{"compound": "monoclinic niobium diantimonide (NbSb2)", "space_group": "C2/m", "method": "GGA-PBEsol", "E_form [eV/atom]": -0.32}
{"compound": "orthorhombic tridymite (silica)", "space_group": "C2221", "method": "GGA-PBE", "remark": "doubtful: it includes the strain energy of another functional's geometry", "E_form [eV/atom]": -2.81, "experiment": "SiO2 (P3121): formation enthalpy = -910.9 kJ/mol (298 K, Kubaschewski thermochemical tables)"}
{"compound": "orthorhombic GeSc2TeS3", "space_group": "Imm2", "method": "LDA", "E_form [eV/atom]": -1.26}
{"compound": "InGaN2", "space_group": "R-3m", "method": "LDA", "remark": "doubtful: it includes the strain energy of another functional's geometry", "E_form [eV/atom]": -0.12}
{"compound": "Mg6SeSTe4", "space_group": "C2/m", "method": "PET-MAD-S 1.6 (machine-learned potential)", "E_form [eV/atom]": -1.15}
{"compound": "FeCoB", "space_group": "Ima2", "method": "RPBE", "remark": "doubtful: it includes the strain energy of another functional's geometry", "E_form [eV/atom]": -0.24}
{"compound": "trigonal ordered Cd0.5Zn0.5Te", "space_group": "P3m1", "method": "WC", "remark": "doubtful: it includes the strain energy of another functional's geometry", "E_form [eV/atom]": -0.27}
{"compound": "hexagonal ordered InSe0.5S0.5", "space_group": "P-6m2", "method": "PBE+D3(BJ)", "E_form [eV/atom]": -0.54}
{"compound": "PbSnI6", "space_group": "R3", "system": "sheet, 1 layer", "method": "PET-OMAD-S+D3(BJ) (machine-learned potential)", "E_form [eV/atom]": -0.65}
{"compound": "cubic rubidium hexaiodostannate (Rb2SnI6)", "space_group": "Fm-3m", "method": "PET-OMat-S (machine-learned potential)", "E_form [eV/atom]": -1.00}
{"compound": "Hf2TiZrO8", "space_group": "P-42m", "method": "MACE-MPA-0 (machine-learned potential)", "E_form [eV/atom]": -3.51}
{"compound": "Sc3InGa2N6", "space_group": "C2/m", "method": "GGA-PBEsol", "remark": "doubtful: it includes the strain energy of another functional's geometry", "E_form [eV/atom]": -0.99}
{"compound": "V2C", "space_group": "P-3m1", "method": "PET-OMat-S (machine-learned potential)", "E_form [eV/atom]": -0.52, "experiment": "V2C (β, hexagonal, P63/mmc): formation enthalpy = -147.4 kJ/mol (298 K)"}
{"compound": "monoclinic In6TeSe2S3", "space_group": "Cm", "method": "PBE+D3(BJ)", "E_form [eV/atom]": -0.49}
{"compound": "tetragonal Ti4CN3", "space_group": "P4/mmm", "method": "PET-OMat-S (machine-learned potential)", "E_form [eV/atom]": -1.58}
{"compound": "rhombohedral ordered Cs0.5Rb0.5H", "space_group": "R-3m", "method": "GGA-PBEsol", "E_form [eV/atom]": -0.19}
{"compound": "SmScCo4", "space_group": "F-43m", "method": "r²SCAN", "remark": "doubtful: it includes the strain energy of another functional's geometry", "E_form [eV/atom]": 0.10}
{"compound": "KPb2", "space_group": "Fd-3m", "method": "PET-OMat-S (machine-learned potential)", "E_form [eV/atom]": -0.18}
{"compound": "monoclinic SnPbSi4C3Ge3", "space_group": "Cm", "method": "PET-OMat-S (machine-learned potential)", "E_form [eV/atom]": 0.46}
{"compound": "Cs5RbCl6", "space_group": "P-3m1", "method": "GGA-PBEsol", "E_form [eV/atom]": -2.02}
{"compound": "rhombohedral CrTaC2", "space_group": "R-3m", "method": "GGA-PBEsol", "E_form [eV/atom]": -0.25}
{"compound": "tetragonal SnSi2", "space_group": "I41/amd", "method": "AM05", "remark": "doubtful: it includes the strain energy of another functional's geometry", "E_form [eV/atom]": 0.14}
{"compound": "rhombohedral MoAsF", "space_group": "R3m", "system": "ultrathin sheet, thickness 1 layer", "method": "PBE+D3(BJ)", "E_form [eV/atom]": -0.74}
{"compound": "hexagonal TiReSi", "space_group": "P-62m", "method": "GGA-PBE", "remark": "doubtful: it includes the strain energy of another functional's geometry", "E_form [eV/atom]": -0.72}
{"compound": "orthorhombic PtSn4", "space_group": "Ccce", "method": "GGA-PBE", "E_form [eV/atom]": -0.20}
{"compound": "monoclinic ordered Si0.5Ge0.5", "space_group": "Cm", "method": "r²SCAN", "remark": "doubtful: it includes the strain energy of another functional's geometry", "E_form [eV/atom]": 0.02}
{"compound": "InGaSe2", "space_group": "Cm", "method": "PBE+D3", "remark": "doubtful: it includes the strain energy of another functional's geometry", "E_form [eV/atom]": -0.58}
{"compound": "orthorhombic zinc orthostannate (Zn2SnO4)", "space_group": "Pbam", "method": "RPBE", "remark": "doubtful: it includes the strain energy of another functional's geometry", "E_form [eV/atom]": -1.32}
{"compound": "cubic ordered Sn0.75Si0.25C", "space_group": "P-43m", "method": "PET-OMat-S (machine-learned potential)", "E_form [eV/atom]": 0.56}
{"compound": "orthorhombic InGaAlSb3", "space_group": "Imm2", "method": "PBE+D3(BJ)", "remark": "doubtful: it includes the strain energy of another functional's geometry", "E_form [eV/atom]": -0.07}
{"compound": "In2Sb6Se6Te5S", "system": "ultrathin sheet", "method": "LAK", "remark": "doubtful: it includes the strain energy of another functional's geometry", "E_form [eV/atom]": -0.14}
{"compound": "tetragonal TaSiAs", "space_group": "P4/nmm", "method": "r2SCAN+rVV10", "remark": "doubtful: it includes the strain energy of another functional's geometry", "E_form [eV/atom]": -0.56}